DFT results

Crystal; Symmetry; System; measured; Theory; Result
ZrAu3NaTe4; No. 111; (100) in-plane biaxial strain of -1.2%; -; HSE06; V/N 30.4 Å³/atom
NaCl-type NpS; -; (001) in-plane biaxial strain of +2.4%; -; HSE06+SOC; magnetic moment per atom 1.73 μ_B/atom
MoKCsOF5; No. 44; (010) in-plane biaxial strain of +1%; -; PBEsol; magnetic moment per atom 0.11 μ_B/atom
AlIn2CuO5; No. 156; -; -; r2SCAN+rVV10; density of states N(E) averaged over approximately E_F ± 0.2 eV 0.267 states/eV per atom
ZnCdBeSe3; No. 44; -; -; PBEsol; calculated E_g 1.38 eV
Ti6MoFe; I4/mmm; -; -; TPSS; density of states N(E) averaged over approximately E_F ± 0.2 eV 1.337 states/eV per atom
C6H4INO; No. 4; -; -; CAM-B3LYP; calculated minimum direct band gap 5.575 eV
Ti2LaNaO6; No. 123; at 2.5 GPa; -; AM05; calculated minimum direct band gap 2.110 eV
SrNiO3; P63mc; -0.75% biaxial strain in the (11-20) plane; -; SCAN0; calculated minimum direct band gap 4.260 eV
Pb2S3; No. 15; -; -; PBEsol; average distance from the S site to its 6 nearest neighbors 2.994 Å
WHfS2Se2; No. 8; -; -; SCAN+rVV10; density of states N(E) averaged over approximately E_F ± 0.2 eV 0.527 states/eV per atom
In7Te10; No. 155; at 6 GPa; In7Te10 (R32) at ambient pressure: volume = 35.52 Å³/atom (diffraction); SevenNet-l3i5 (machine-learned potential); V/N 31.1 Å³/atom